a (100)-oriented ε-dititanium nitride surface (film thickness 14.9 Å) was studied in r2SCAN, where its DOS within ~0.2 eV of E_F equals 0.707 states/eV per atom.

wurtzite beryllium selenide (space group P6_3mc) was studied in PBE, where its average volume per atom equals 17.4 Å3/atom.

Ti2PdZn (space group P4/mmm) was studied in rev-vdW-DF2 (remark: doubtful: it includes the strain energy of another functional's geometry), where its formation energy equals -0.34 eV atom⁻¹.

W2CoB2 (space group Immm) was studied in PET-OMat-S (machine-learned potential), where its formation energy equals -0.46 eV atom⁻¹.

Within HSE06, an atomically thin sheet of HAlO2 is found to have a VBM depth below vacuum of 6.93 eV.

Within PBEsol, the (11-20) surface of GaAl2PAs2 (space group P3m1) (4.0 Å film) is found to have a VBM depth below vacuum of 5.61 eV.

As replacing P (As_P) (site 3 of 3) in Sr2Cu6P5 (space group Fmmm) (site fraction 1/10) was studied in PBE, where its DOS within ~0.4 eV of E_F equals 0.232 states/eV per atom.

Within revPBE+D3(BJ), a (11-20)-oriented magnesium germanium nitride surface (space group P3m1) (film thickness 6.4 Å) is found to have a calculated E_g (direct) of 1.205 eV. Experimentally, MgGeN2 (Pna21) has a band gap of 4.28 eV (film, optical transmittance).

PdNi (space group R-3m) was studied in MACE-MPA-0 (machine-learned potential), where its formation energy equals 0.07 eV atom⁻¹.

Hf replacing Zr (Hf_Zr) (next to 4 S and 4 Se) in a sheet of ZrSeS2 (site fraction 1/8) was studied in r2SCAN (remark: doubtful), where its conduction band minimum below the vacuum level equals 4.72 eV.

Within PBE, a (110)-oriented L10 NiCu surface (film thickness 14.0 Å) is found to have a surface energy of 2.16 J m⁻².

PtMo3Te8 (space group Pmm2) was studied in rVV10, where its calculated electronic band gap equals 0.00 eV.